{"formula": "NiPd2Zn", "sg": "Fm-3m", "case": "on the lattice of NiAu2Zn", "xc": "r²SCAN", "net magnetization [μB per atom]": 0.23}
{"formula": "AlPt2In", "sg": "Cmcm", "xc": "HSE", "DOS near EF (about ±0.2 eV) [states/eV per atom]": 0.243}
{"formula": "InAgSc₂", "sg": "Fm3̄m, No. 225", "xc": "HSE", "remark": "without LO-TO splitting", "highest phonon wavenumber at q = 0 (without LO–TO splitting) [1/cm]": 199}
{"formula": "SrCo2Ge2", "sg": "I4/mmm", "xc": "r²SCAN", "bulk resistivity × MFP, c direction [10⁻¹⁶ Ω m²]": 17.85}
{"formula": "Tl3BiTe4", "sg": "I4/mmm", "xc": "GGA-PBEsol", "DOS near EF (about ±0.2 eV) [states/eV per atom]": 0.510, "Voigt–Reuss–Hill shear modulus [GPa]": 12.14, "VRH Young's modulus [GPa]": 33.11, "stiffness matrix element C11 [GPa]": 77.77, "stiffness matrix element C12 [GPa]": 31.07, "stiffness matrix element C13 [GPa]": 23.06}
{"formula": "KRb₂I₃", "sg": "P3̄m1, No. 164", "xc": "HLE16", "electron effective mass m* [m_0]": 0.45}
{"formula": "ordered Mg₀.₂₅Zn₀.₇₅F₂", "sg": "Immm, No. 71", "xc": "TM", "enthalpy of formation [eV atom⁻¹]": -2.69}
{"formula": "RbCsSbF₅", "sg": "Amm2, No. 38", "case": "-1.6% (100) biaxial strain", "xc": "HSE", "computed lowest direct band-gap energy E_dir [eV]": 6.220}
{"formula": "orthorhombic barium silicide", "case": "-1.6% (010) biaxial strain", "xc": "PBEsol0", "computed lowest direct band-gap energy E_dir [eV]": 1.921, "experiment": "BaSi2 (Pnma): smallest direct gap = 1.39 eV (film, 500 nm, 295 K, direct absorption edge from photocurrent spectrum)"}
{"formula": "Mg₆Se₄TeS", "sg": "Cm, No. 8", "xc": "PET-OMat-S (machine-learned potential)", "Voigt–Reuss–Hill shear modulus [GPa]": 14.95, "VRH Young's modulus [GPa]": 40.29, "Poisson's ratio from the Hill-averaged bulk and shear moduli": 0.347, "polycrystalline P-wave velocity [km/s]": 4.516, "polycrystalline transverse sound velocity [km/s]": 2.183, "θD from the mean sound velocity [K]": 242.3}
{"formula": "Sn₃PdSr", "sg": "I4mm, No. 107", "xc": "r²SCAN", "ρph(300 K) in the ab plane [μΩ·cm]": 21.38, "phonon-limited resistivity along the c axis at 300 K [μΩ·cm]": 32.94, "electron-phonon coupling strength λ": 0.429, "electron mean free path λ (300 K) [nm]": 8.825}
{"formula": "Cu₈Ag", "sg": "I4/mmm, No. 139", "case": "(001) biaxial strain, ε∥ = +2.4%, ε⊥ = 0", "xc": "r²SCAN", "remark": "without LO-TO splitting", "highest phonon wavenumber at q = 0 (without LO–TO splitting) [1/cm]": 228}
{"formula": "AlLi₃P₂", "sg": "Ibam, No. 72", "xc": "PET-OMAD-S (machine-learned potential)", "lowest optical phonon frequency at Γ (imaginary shown as negative) [1/cm]": 48.23}
{"formula": "RuLaBa₂O₆", "sg": "R3̄, No. 148", "xc": "LDA", "remark": "not the ground state", "net magnetization [μB per atom]": 0.29}
{"formula": "2H delafossite silver aluminium oxide", "case": "ε_[0001] = +1%, uniaxial", "xc": "PET-OMAD-S (machine-learned potential)", "volume [Å³/atom]": 11.0, "experiment": "unstrained AgAlO2 (P63/mmc): volume = 11.09 Å³/atom (diffraction)"}
{"formula": "MgCa2F6", "sg": "P-31m", "xc": "GGA-PBEsol", "total (electronic + ionic) dielectric constant": 7.1}
{"formula": "InCo₂Mn", "sg": "Fm3̄m, No. 225", "xc": "HSE", "remark": "doubtful; without LO-TO splitting", "highest phonon wavenumber at q = 0 (without LO–TO splitting) [1/cm]": 220}
{"formula": "AgScSSe", "sg": "Cm, No. 8", "xc": "optPBE-vdW", "orientationally averaged effective hole mass (harmonic average) [m_0]": 0.333}
{"formula": "ordered In₀.₅Al₀.₅Ge", "sg": "P4/mmm, No. 123", "case": "cell parameters taken from InAlSn₂", "xc": "PET-MAD-S 1.6 (machine-learned potential)", "remark": "without LO-TO splitting", "highest phonon wavenumber at q = 0 (without LO–TO splitting) [1/cm]": 194}
{"formula": "MgPt₂La₂", "sg": "Immm, No. 71", "xc": "SevenNet-0 (machine-learned potential)", "remark": "doubtful: it relaxed to a cell whose proportions differ from the given one's by over 8%", "enthalpy of formation [eV atom⁻¹]": -1.00}
{"formula": "zinc telluride", "case": "ε_[110] = +1.2%, uniaxial", "xc": "SG4", "volume [Å³/atom]": 28.0, "experiment": "unstrained ZnTe (F-43m): volume = 28.08 Å³/atom (diffraction)"}
{"formula": "BiLaRb₂Te₄", "sg": "P2/m, No. 10", "xc": "PET-MAD-S 1.6 (machine-learned potential)", "volume [Å³/atom]": 40.0}
{"formula": "Cu₂ZnMg₂O₅", "sg": "Imm2, No. 44", "xc": "HSE", "volume [Å³/atom]": 11.8}
{"formula": "AlGaBAs₃", "sg": "P3m1, No. 156", "case": "at p = 2.5 GPa", "xc": "r²SCAN", "volumetric strain [%]": -2.751}
{"formula": "AlMo₂ZrN₄", "sg": "P3m1, No. 156", "xc": "PET-OMAD-S (machine-learned potential)", "enthalpy of formation [eV atom⁻¹]": -0.75}
{"formula": "Na2HgGeSSe3", "sg": "Cm", "xc": "LDA", "remark": "doubtful: the gap is so narrow that the bands may be inverted", "orientationally averaged effective hole mass (harmonic average) [m_0]": 0.940}
{"formula": "Ba₄P₂O", "sg": "Cmce, No. 64", "case": "+1% (001) biaxial strain", "xc": "optB88-vdW", "volume [Å³/atom]": 32.3}
{"formula": "AlPd₂Mg₂", "sg": "Immm, No. 71", "xc": "HSE", "remark": "without LO-TO splitting", "highest phonon wavenumber at q = 0 (without LO–TO splitting) [1/cm]": 372}
{"formula": "zinc monoxide", "sg": "F4̄3m, No. 216", "xc": "GGA-PBEsol", "remark": "without LO-TO splitting", "highest phonon wavenumber at q = 0 (without LO–TO splitting) [1/cm]": 386, "experiment": "ZnO (P63mc): highest zone-centre phonon = 552 cm⁻¹ (the silent B1 mode, at 10 K, by inelastic neutron scattering, on a single crystal)"}
{"formula": "Y2InP", "sg": "R-3m", "xc": "HSE", "DOS near EF (about ±0.2 eV) [states/eV per atom]": 0.367, "average Fermi velocity [10⁵ m/s]": 6.508}
{"formula": "Sc₆B₂InSn", "sg": "Fm3̄m, No. 225", "xc": "LDA", "computed E_gap [eV]": 0.00}
{"formula": "Ti₂N₂S", "sg": "I4/mmm, No. 139", "xc": "PET-OMAD-S (machine-learned potential)", "volume [Å³/atom]": 16.3}